When the (001) surface of LaNiGe2 in Cmcm (4.2 Å film) is calculated with DFT-PBEsol, the calculated band-gap energy is 0.0 eV.
When Ni2Ge3O8 in #12 is calculated with hybrid DFT (HSE06), the calculated band-gap energy is 4.1 eV.
We ran mBEEF on the (11-20) MgZnS2 surface in #156 (9.7 Å thin film) and found that its calculated band-gap energy is 3.7 eV.
We ran r2SCAN+SOC on La5Se4S in #139 and found that its calculated band-gap energy is 0.0 eV.
When the (100) surface of Pd2NiF8 in C2/m (4.5 Å film) is calculated with WC (remark: not the ground state), the calculated band-gap energy is 0.0 eV.
We ran hybrid DFT (HSE06) on the (100) Pt2GeSn surface in #59 (7.9 Å thin film) and found that its calculated band-gap energy is 0.0 eV.
We ran hybrid DFT (HSE06) on the (110) zirconium germanate surface in #141 (9.5 Å thin film) and found that its calculated band-gap energy is 5.4 eV.
When Nb2CSe2 in #164 is calculated with HSEsol, the calculated band-gap energy is 0.0 eV.
When Zr4Au4AlGa3 in P-43m is calculated with r2SCAN0, the calculated band-gap energy is 1.7 eV.
When a (110)-cut slab of PdCuZnAl (thickness ~11 Å, In replacing the outermost Al atoms) is calculated with DFT (LDA), the calculated band-gap energy is 0.0 eV.
We ran hybrid DFT (HSE06) on a (11-20) film of Ti2SnN (about 8 Å thick (on the ordered crystal's own axes), with Ge for the outermost Sn) and found that its calculated band-gap energy is 0.0 eV.
We ran HISS on NbCuTe2 in #11 and found that its calculated band-gap energy is 0.0 eV.
When the (100) surface of Pd4AuIn in C2/m (8.4 Å film) is calculated with HISS, the calculated band-gap energy is 0.0 eV.
When a (0001) film of Ru2IrO6 (about 8 Å thick ({111} on the underlying cubic axes), with Se for the outermost O) is calculated with PBEsol+DMFT, the calculated band-gap energy is 0.0 eV.
When indium arsenide in #136 is calculated with PBEsol+D3(BJ), the calculated band-gap energy is 0.0 eV. Experiment gives InAs (F-43m) a band gap of 0.36 eV.
When a (001)-cut slab of Ca2CdO3 (approx. thickness: 10 Å, orientation: {110} (parent cubic basis), substitution: Sr for outermost Ca) is calculated with HSEsol, the calculated band-gap energy is 2.3 eV.